First-principles data

At the HSE06 hybrid DFT level, CsNaHgS2 (space group I-4m2) shows a lowest optical phonon frequency at Γ (imaginary shown as negative) of 34.41 cm⁻¹.
At the MS2 level, LiGaS₂ (lithium gallium sulfide) (space group I-42d, tetragonal) shows a computed band gap of 3.63 eV. Experimentally, LiGaS2 (Pna21) has an optical gap of 4.02 eV (at 80 K, from a Tauc plot of absorption, on a single crystal).
According to HSE06 hybrid DFT, KO (potassium oxide) (space group P4₂/mnm, tetragonal) has a computed band gap of 3.19 eV.
According to PET-MAD-S 1.6 (machine-learned potential), MgZnPoTe (space group Cc) has a bulk modulus of 38 GPa.
According to r2SCAN+D3(BJ), HgMg₄STe₄ (space group R3m, rhombohedral) has an E_form of -0.95 eV/atom.
According to r2SCAN meta-GGA, Mg₂Zn₂S₃Se (space group Pm, monoclinic) (+0.8% uniaxial strain along [010]) has an energy relative to the unstrained structure of 0.310 meV/atom and a uniaxial stress (tension positive) of 0.564 GPa.
According to vdW-DF-cx, intermetallic CaIrAu (space group Imma, orthorhombic) has a density of states within about 0.2 eV of the Fermi energy of 0.762 states/eV per atom.
At the DFT (PBEsol) level, GaAlN₂ (gallium aluminum nitride) (space group P3m1, trigonal) (at 12 GPa) shows an a of 3.090 angstrom, a cell parameter along the c axis of 5.000 angstrom, a volumetric mass density of 5.008 g/cc, a mean nearest-neighbour distance of 1.874 angstrom, a shortest center-to-vertex distance in the Al coordination polyhedron of 1.864 angstrom and a longest center-to-vertex distance in the Al coordination polyhedron of 1.871 angstrom.
According to PET-OMat-S (machine-learned potential), Pb₅C₄Ge (space group I-4m2, tetragonal) (-0.5% biaxial strain in the (001) plane) has a lowest optical phonon frequency at Γ (imaginary shown as negative) of 32.36 cm⁻¹.
At the r2SCAN+SOC level, CsRbCd2Bi2 (space group P4mm) shows an E_form of -0.43 eV/atom.
According to LC-ωPBE, CsRbCu4V2S8 (space group Pm) has a Debye temperature Θ_D from the average sound velocity of 209.3 K.
According to DFT (PBEsol), Cd₂MgS₃ (cadmium magnesium sulfide) (space group Imm2, orthorhombic) (remark: without LO-TO splitting) has a maximum zone-center phonon frequency (no LO-TO splitting) of 340 cm⁻¹.
At the SCAN+rVV10 level, W2VS3Se3 (space group Cm) (remark: doubtful: it includes the strain energy of another functional's geometry) shows an E_form of -0.76 eV/atom.
At the LDA+SOC level, intermetallic LuZn (space group Pm-3m, cubic) (on the lattice of ZrZn) shows a density of states within about 0.2 eV of the Fermi energy of 1.027 states/eV per atom and a mean Fermi velocity ⟨v_F⟩ of 2.895 10⁵ m/s.
According to PET-OMat-S (machine-learned potential), TiTaSi₄ (titanium tantalum silicide) (space group F222, orthorhombic) has an E_form of -0.52 eV/atom.
According to HSE06 hybrid DFT, BaCuSn3 (space group I4mm) (-1% biaxial strain in the (100) plane) has a computed band gap of 0.00 eV.